rhombohedral CaC6, point defect Zr_Ca, 1 in every 8 substituted by r2SCAN meta-GGA => DOS near E_F (about ±0.4 eV) 0.176 states/eV per atom
NiCo3Mn4 (1 0 0) surface [I4/mmm], 8.0 Å thick layer by HSE06 hybrid DFT => calculated electronic band gap 0.00 eV
Zn5HgSe6 [P1] by DFT-LDA (remark: doubtful: it includes the strain energy of another functional's geometry) => formation energy referenced to the P3221 phases of HgSe and ZnSe 12.42 meV atom⁻¹
La4Si3 [I-43d] by WC (remark: doubtful: the average over energy may be far from the value at the Fermi level itself, and can even change the other way) => DOS near E_F (about ±0.4 eV) 0.659 states/eV per atom
Fr2PdF4 [P4/mmm], Cu substituting for Pd, 1 in 4 by DFT (PBEsol) => calculated largest E_g near the Fermi energy 1.307 eV, calculated energy gap between occupied and unoccupied states 1.307 eV
VTaSi2As2 [P4mm] by HSE06 hybrid DFT => DOS near E_F (about ±0.4 eV) 0.175 states/eV per atom
delafossite ScCuO2 [R-3m], Ag substituting for Sc, 14.3% Ag by DFT (PBEsol) => cell spin magnetic moment 2 Bohr magnetons, largest local spin magnetic moment μ_spin 0.446 Bohr magnetons
Zn4Mg3O7 [C2], point defect O_i^0, 28-atom simulation cell, with respect to the elemental phases by DFT (PBEsol) => formation energy 1.49 eV
rutile chromium dioxide by HSE06 hybrid DFT => calculated electronic band gap 0.00 eV
Zn3CdO4 (1 0 0) surface [I-42m], 9.4 Å thick layer by HSEsol => calculated electronic band gap 1.20 eV; vs observed: Zn3CdO4 (alloy, P63mc): band gap = 2.46 eV (film, near-band-edge luminescence)
Cu4Al4RhAg [P4/m] by SCAN+rVV10 => DOS near E_F (about ±0.4 eV) 0.221 states/eV per atom
Mo4WNb (1 0 0) surface [Cmm2], 9.5 Å thick layer by PET-MAD-S 1.6 (machine-learned potential) => specific surface energy 3.38 J/m^2
NaKCsP (10-10) surface [P-3m1], 9.0 Å thick layer by DFT (PBEsol) (remark: doubtful: the gap is so narrow that the bands may be crossed or inverted) => calculated smallest valence-to-conduction band gap at the same k-point 0.171 eV
CdHgS2 [I-42d], neutral Cd-on-Hg antisite, 32-atom cell by r2SCAN meta-GGA => average nearest-neighbor outward relaxation at the defect site -0.021 Å, displacement d_max of the most displaced host atom 0.021 Å
Sn2Co3Ti2 [R3m], point defect Pd_Co (site 3 of 3), 1 in every 12 substituted by PET-OMat-S (machine-learned potential) => energy of substitution -0.04 eV
In2Pd (1 1 1) surface [Fm-3m], 14.7 Å thick layer by TM => workfunction 4.13 eV
Pt5CaSb [P-1] by vdW-DF-C09 => DOS near E_F (about ±0.4 eV) 0.625 states/eV per atom
MnNi5, (10-10) film, about 7 Å thick ({11-20} on the underlying hexagonal axes), with Pt for the outermost Ni by DFT (PBEsol) => net spin moment 0.90 Bohr magnetons per atom
Ti2Sc2Ge2N [I4/mmm] by r2SCAN meta-GGA => ΔH_f -1.20 eV/atom
CeNiZn [P-62m] by DFT (PBEsol) => atomic volume 17.4 Å^3/atom
HgAs2 [P-3m1] by DFT (PBEsol) => lattice parameter a 3.702 Å, lattice parameter c 5.619 Å
TaIr3 [R-3m], (0001) surface, 17.8 Å film by HSE12s => DOS near E_F (about ±0.2 eV) 0.433 states/eV per atom
ZrS (zirconium monosulfide) [P4/nmm], point defect Mg_Zr, dopant: Mg, 5% by DFT-LDA => DOS near E_F (about ±0.4 eV) 0.574 states/eV per atom
GaTiF6 [R-3], point defect v_Ga^0, 32 atoms/cell by HSE06 hybrid DFT => cell spin magnetic moment 1 Bohr magnetons, largest local spin magnetic moment μ_spin 0.908 Bohr magnetons